Calculated properties

- NaCl-type CeP: SevenNet-l3i5 (machine-learned potential) (remark: without LO-TO splitting) ω_max(Γ) 214 1/cm
- rocksalt ZrN (space group Fm-3m, no. 225): MACE-MPA-0 (machine-learned potential) (remark: without LO-TO splitting) ω_max(Γ) 413 1/cm
- GeSi5N8 (space group I-4, no. 82), +4.5% biaxial strain in the (100) plane: GGA-PBEsol (remark: without LO-TO splitting) ω_max(Γ) 886 1/cm
- cubic CsPbBr3 (space group Pm-3m): PET-OMAD-S (machine-learned potential) (remark: without LO-TO splitting) ω_max(Γ) 97 1/cm
- YSc6GaN8 (space group C2/m, no. 12): PET-OMat-S (machine-learned potential) (remark: without LO-TO splitting) ω_max(Γ) 624 1/cm
- InGa3Al2N6 (space group P-4m2), -2.25% biaxial strain in the (110) plane: r²SCAN+D3(BJ)-ATM (remark: without LO-TO splitting) ω_max(Γ) 807 1/cm
- ZnSiN2 (space group R3m, no. 160): PET-MAD-S 1.6 (machine-learned potential) (remark: without LO-TO splitting) ω_max(Γ) 1013 1/cm
- CaTiO3 (space group Amm2, no. 38): GGA-PBEsol (remark: without LO-TO splitting) ω_max(Γ) 636 1/cm
- Y3C2Br (space group P-3m1, no. 164), +1.5% biaxial strain in the (0001) plane: optB88-vdW (remark: without LO-TO splitting) ω_max(Γ) 517 1/cm
- Al5Ga2N7 (space group R3m): PET-OMat-S (machine-learned potential) (remark: without LO-TO splitting) ω_max(Γ) 800 1/cm
- AlPO4 (space group I-4, no. 82), -0.75% biaxial strain in the (001) plane: r²SCAN (remark: without LO-TO splitting) ω_max(Γ) 1113 1/cm
- RhCu (space group P-6m2, no. 187): PET-OMat-S (machine-learned potential) (remark: without LO-TO splitting) ω_max(Γ) 246 1/cm
- SnPBr (space group P3m1, no. 156), at 1 GPa: r²SCAN+rVV10 (remark: without LO-TO splitting) ω_max(Γ) 321 1/cm
- ZrSiC2 (space group P3m1, no. 156): GGA-PBEsol (remark: without LO-TO splitting) ω_max(Γ) 823 1/cm
- TiTa (space group Cmmm), -2.4% uniaxial strain along [100]: GGA-PBEsol (remark: without LO-TO splitting) ω_max(Γ) 166 1/cm
- InGaAlSb3 (space group P63mc): GGA-PBEsol (remark: without LO-TO splitting) ω_max(Γ) 310 1/cm
- La2MnTiO6 (space group Fm-3m, no. 225): MACE-MPA-0 (machine-learned potential) (remark: without LO-TO splitting) ω_max(Γ) 668 1/cm
- Ca2CuFeO4 (space group P4/mmm, no. 123): SevenNet-l3i5 (machine-learned potential) (remark: without LO-TO splitting) ω_max(Γ) 526 1/cm
- GaAlS3 (space group C2/m, no. 12): SevenNet-0 (machine-learned potential) (remark: without LO-TO splitting) ω_max(Γ) 367 1/cm
- AuSbF4 (space group Cmmm, no. 65): PET-MAD-S 1.6+D3(BJ) (machine-learned potential) (remark: without LO-TO splitting) ω_max(Γ) 430 1/cm
- Na2Cd3Te4 (space group P-43m, no. 215), at 0.5 GPa: GGA-PBEsol (remark: without LO-TO splitting) ω_max(Γ) 233 1/cm
- InGaAl2O6 (space group P-3m1): GGA-PBEsol (remark: without LO-TO splitting) ω_max(Γ) 746 1/cm
- GaAs, +2% biaxial strain in the (001) plane, other dimensions held: GFN1-xTB (tight binding) (remark: without LO-TO splitting) ω_max(Γ) 199 1/cm [lab value: unstrained GaAs (F-43m): highest zone-centre phonon 267.5 cm⁻¹ (zone-centre TO phonon)]
- anatase TiO2 (space group I41/amd, no. 141): GGA-PBEsol (remark: without LO-TO splitting) ω_max(Γ) 622 1/cm [lab value: highest zone-centre phonon 639 cm⁻¹ (anatase, powder, Raman)]